Computed values

[PET-OMat-S (machine-learned potential)] Ga6PN2As3 [No. 157]: modulus of rigidity (Hill average) = 46.66 GPa, Hill-averaged Young's modulus = 117.3 GPa, highest Γ-point phonon frequency of the simulation cell = 524.3 cm^-1, energy relative to the composition-weighted average of Ga2PAs and Ga2NAs in their P3m1 forms = -20.76 meV atom⁻¹
[RPBE] MgS(10-10) surface [No. 186], 10.4 Å thin film: E_vac − E_VBM = 5.84 eV
[r2SCAN+D3(BJ)] GaS [P63mc]: CBM effective mass = 0.51 m_e
[rev-vdW-DF2] Ge2Al2S5 [No. 164], free-standing 2D crystal, N = 2 layers: vacuum work function = 5.54 eV
[PET-OMAD-S (machine-learned potential)] antifluorite Mg2Sn [No. 225]: mean atomic volume = 25.5 Å³/atom; vs experiment: volume 25.80 Å³/atom (diffraction)
[LDA] ordered PbS0.5Se0.5(11-20) surface [No. 166], 8.6 Å thin film: CBM depth below vacuum = 3.78 eV
[PBEsol] PtNiSi2 [Pmn21], (100) surface, 7.0 Å film: vacuum work function = 4.93 eV
[PBEsol] NaBi3(0001) surface [No. 194], 11.2 Å thin film: average DOS within approximately ±0.2 eV of the Fermi level = 0.653 states/eV per atom
[PBEsol+U] MgZnO2 [R-3m], (11-20) surface, 9.0 Å film: CBM depth below vacuum = 3.62 eV
[WC] CoAuCu2Sn4 [No. 156]: formation enthalpy = -0.12 eV/atom
[LDA] In2GaN3 [Cmc21], (100) surface, 15.6 Å film: CBM depth below vacuum = 4.97 eV
[HSE06] CdMnTi2O6 [No. 7] (remark: not the ground state): calculated widest band gap in the vicinity of the Fermi level = 2.957 eV, calculated HOMO-LUMO energy gap ΔE_HL = 2.957 eV, largest local spin magnetic moment μ_spin = 4.150 μ_B
[PBE] hexagonal close-packed Tc(0001) surface, 4.4 Å thin film: mean nearest-neighbor separation = 2.541 angstrom, slab thickness between the outermost nuclei = 1.984 angstrom, shortest interatomic distance d_min = 2.541 angstrom
[PBE] alpha-TiCl3 [No. 148], free-standing 2D crystal, layer number N = 1: total magnetic moment per atom = 0.25 μB/atom
[LDA] MgO [No. 225]: calculated band-gap energy = 4.80 eV; vs experiment: band gap 7.8 eV (rock-salt, approximate)
[PBE+D4] Mg3STe2(11-20) surface [No. 156], 4.4 Å thin film: CBM depth below vacuum = 3.26 eV
[LDA] ordered In0.2Ga0.4Al0.4Sb(11-20) surface [No. 160], 4.4 Å thin film: CBM depth below vacuum = 3.94 eV
[rev-vdW-DF2] PbBr2 [P-3m1]: formation enthalpy = -1.14 eV/atom; vs experiment: PbBr2 (Pnma): formation enthalpy -0.9575 eV/atom (298 K)
[PBEsol] Cd2AsI [No. 160], neutral arsenic-on-iodine antisite (As(I)), supercell size: 28 atoms: average outward displacement of the defect's nearest neighbors = -0.498 angstrom, largest displacement of a host atom = 0.579 angstrom
[PBE+D3] ordered Sr0.25Ca0.75O(010) surface [No. 12], 6.9 Å thin film (remark: doubtful: it includes the strain energy of another functional's geometry): specific surface energy = 1.61 J/m^2
[PBEsol] BeTiB(11-20) surface [No. 187], 8.2 Å thin film: vacuum work function = 4.35 eV
[PW91] L12 Ni3Fe(111) surface [No. 221], 6.0 Å thin film (remark: doubtful): spin polarization near E_F = -52.22 %
[optB88-vdW] SnO [No. 62], free-standing 2D crystal, N = 2 layers: CBM depth below vacuum = 3.09 eV; vs experiment: SnO (P4/nmm): electron affinity 3.8 eV (printed film about 4 nm thick, UPS)
[HSE06@PBE] ordered SnS1.5Se0.5 [No. 26], free-standing 2D crystal, N = 2 layers: calculated band-gap energy = 1.56 eV